Computed values

AlInGaZr (space group Pmmm, #47) was studied in DFT (r2SCAN), where its crystallographic density D_x equals 6.637 g/cm3, its ⟨d_NN⟩ equals 2.900 Å, its lattice constant a equals 4.063 Å, its lattice constant b equals 4.138 Å, its lattice constant c equals 4.505 Å and its Ga-site bond length averaged over the 12 nearest neighbours equals 2.997 Å.

ordered AlP0.25As0.25Sb0.5 (space group Pmm2, #25) was studied in hybrid DFT (HSE06), where its crystallographic density D_x equals 3.755 g/cm3, its ⟨d_NN⟩ equals 2.520 Å, its lattice constant a equals 4.154 Å, its lattice constant b equals 4.155 Å, its lattice constant c equals 11.72 Å and its Al-site bond length averaged over the 4 nearest neighbours equals 2.545 Å.

Sr2SeTe (space group R3m) was studied in DFT (r2SCAN), where its crystallographic density D_x equals 4.593 g/cm3, its ⟨d_NN⟩ equals 3.210 Å, its lattice constant a equals 4.505 Å, its lattice constant c equals 23.55 Å and its shortest interatomic distance involving Sr equals 3.157 Å.

Within DFT (r2SCAN), Al2BaSe4 (space group I4/m, #87) is found to have a crystallographic density D_x of 4.177 g/cm3, a ⟨d_NN⟩ of 2.530 Å, a lattice constant a of 8.184 Å, a lattice constant c of 6.021 Å and an Al-site bond length averaged over the 4 nearest neighbours of 2.395 Å. In the lab, Al2BaSe4 (P4/nnc) shows a density of 4.18 g/cm³ (directly measured density).

Zn2NiCu (space group P4/mmm, #123) was studied in DFT (r2SCAN), where its crystallographic density D_x equals 8.761 g/cm3, its ⟨d_NN⟩ equals 2.523 Å, its lattice constant a equals 3.799 Å, its lattice constant c equals 3.322 Å and its Cu-site bond length averaged over the 8 nearest neighbours equals 2.523 Å.

Within DFT (PBEsol), Na2CdGeSeS3 (space group Cm) is found to have a crystallographic density D_x of 3.921 g/cm3, a ⟨d_NN⟩ of 2.478 Å, a lattice constant a of 6.515 Å, a lattice constant b of 10.24 Å, a lattice constant c of 6.017 Å and a lattice angle β of the conventional cell of 121.0 degrees.

Within DFT (r2SCAN), CdK2SiS4 (space group C2, #5) is found to have a crystallographic density D_x of 2.739 g/cm3, a ⟨d_NN⟩ of 2.460 Å, a lattice constant a of 10.07 Å, a lattice constant b of 8.302 Å, a lattice constant c of 7.119 Å and a lattice angle β of the conventional cell of 135.0 degrees.

Within r²SCAN+D3(BJ), Pt2NiSe6 (space group R-3, #148) is found to have a crystallographic density D_x of 8.603 g/cm3, a ⟨d_NN⟩ of 2.429 Å, a lattice constant a of 6.366 Å, a lattice constant c of 15.22 Å, a mean separation ⟨d⟩ between nickel and its 6 closest neighbors of 2.408 Å and a mean separation ⟨d⟩ between platinum and its 6 closest neighbors of 2.506 Å.

Cd2Pt3 (space group P-3m1, #164) was studied in DFT (r2SCAN), where its crystallographic density D_x equals 16.17 g/cm3, its lattice constant a equals 2.894 Å and its Cd-site bond length averaged over the 12 nearest neighbours equals 2.864 Å.

Within DFT (r2SCAN), MnRu3Sn8 (space group P422) is found to have a crystallographic density D_x of 9.023 g/cm3, a ⟨d_NN⟩ of 2.763 Å, a lattice constant a of 6.515 Å, a lattice constant c of 5.670 Å, a mean separation ⟨d⟩ between manganese and its 10 closest neighbors of 2.893 Å and a mean separation ⟨d⟩ between ruthenium and its 10 closest neighbors of 2.806 Å.

Within DFT (PBEsol), antiperovskite InEr3N is found to have a crystallographic density D_x of 9.723 g/cm3, a ⟨d_NN⟩ of 2.576 Å, a lattice constant a of 4.758 Å and a N-site bond length averaged over the 6 nearest neighbours of 2.379 Å. In the lab, it shows a = 4.736 Å (experimental value quoted from earlier work).

Within DFT (r2SCAN), Al4GaInN5As (space group Cm, #8) is found to have a crystallographic density D_x of 4.680 g/cm3, a ⟨d_NN⟩ of 1.952 Å, a lattice constant a of 17.85 Å, a lattice constant b of 3.296 Å, a lattice constant c of 5.277 Å and a lattice angle β of the conventional cell of 90.39 degrees.

Within DFT (r2SCAN), Pt2MgGa (space group P4/mmm) is found to have a crystallographic density D_x of 13.28 g/cm3, a ⟨d_NN⟩ of 2.684 Å, a lattice constant a of 2.907 Å, a lattice constant c of 7.163 Å and a Mg-site bond length averaged over the 12 nearest neighbours of 2.847 Å.

NaLiGeF6 (space group P312) was studied in DFT (r2SCAN), where its crystallographic density D_x equals 3.380 g/cm3, its ⟨d_NN⟩ equals 1.883 Å, its lattice constant a equals 5.032 Å, its lattice constant c equals 4.852 Å and its Na-site bond length averaged over the 6 nearest neighbours equals 2.312 Å.

Within DFT (r2SCAN), Hf3Ge (space group Pm-3m, #221) is found to have a crystallographic density D_x of 12.82 g/cm3, a ⟨d_NN⟩ of 3.031 Å, a lattice constant a of 4.286 Å and a Hf-site bond length averaged over the 12 nearest neighbours of 3.031 Å.

RhRbTe2 (space group P-3m1, #164) was studied in DFT (r2SCAN), where its crystallographic density D_x equals 6.200 g/cm3, its ⟨d_NN⟩ equals 2.939 Å, its lattice constant a equals 4.118 Å, its lattice constant c equals 8.090 Å and its Rb-site bond length averaged over the 14 nearest neighbours equals 3.902 Å.

Rh2SrAs2 (space group P3_221, #154) was studied in DFT (r2SCAN), where its crystallographic density D_x equals 7.173 g/cm3, its ⟨d_NN⟩ equals 2.540 Å, its lattice constant a equals 6.989 Å, its lattice constant c equals 7.278 Å and its As-site bond length averaged over the 4 nearest neighbours equals 2.419 Å.

Within DFT (r2SCAN), SrB2ZrS3O3 (space group P1, #1) is found to have a crystallographic density D_x of 3.433 g/cm3, a ⟨d_NN⟩ of 1.706 Å, a lattice constant a of 5.517 Å, a lattice constant b of 5.565 Å, a lattice constant c of 6.986 Å and a Sr-site bond length averaged over the 6 nearest neighbours of 2.857 Å.

HfK2TeO6 (space group Fm-3m, #225) (+2.4% uniaxial strain parallel to [001]) was studied in DFT (r2SCAN), where its crystallographic density D_x equals 6.109 g/cm3, its ⟨d_NN⟩ equals 2.125 Å, its distance from oxygen to the closest atom in its first coordination shell equals 1.924 Å, its largest O–ligand distance in the first coordination shell equals 2.140 Å and its mean lateral strain ε_lat equals -0.347 %.

ordered W0.5Mo0.5Al (space group Pm, #6) was studied in DFT (r2SCAN), where its crystallographic density D_x equals 9.162 g/cm3, its ⟨d_NN⟩ equals 2.644 Å, its lattice constant a equals 2.728 Å, its lattice constant b equals 4.464 Å, its lattice constant c equals 5.004 Å and its lattice angle β of the conventional cell equals 96.98 degrees.

Within DFT (PBEsol), Pb3S2Se (space group Cmcm, #63) is found to have a crystallographic density D_x of 6.558 g/cm3, a ⟨d_NN⟩ of 2.816 Å, a lattice constant c of 6.011 Å and a Pb-site bond length averaged over the 4 nearest neighbours of 2.917 Å.

Within DFT (r2SCAN), Al2PdZr2 (space group P4/mbm, #127) is found to have a crystallographic density D_x of 6.171 g/cm3, a ⟨d_NN⟩ of 2.626 Å, a lattice constant a of 6.492 Å, a lattice constant c of 4.378 Å and a Pd-site bond length averaged over the 4 nearest neighbours of 2.506 Å.

Within DFT (r2SCAN), PbIn4S3 (space group I4/mmm, #139) is found to have a crystallographic density D_x of 6.547 g/cm3, a ⟨d_NN⟩ of 2.800 Å, a lattice constant a of 5.836 Å, a lattice constant c of 11.36 Å and a Pb-site bond length averaged over the 6 nearest neighbours of 2.936 Å.

Within DFT (r2SCAN), K2LaYTe4 (space group P2/m) is found to have a crystallographic density D_x of 4.516 g/cm3, a ⟨d_NN⟩ of 3.245 Å, a lattice constant a of 7.979 Å, a lattice constant b of 4.604 Å, a lattice constant c of 8.593 Å and a lattice angle β of the conventional cell of 108.0 degrees.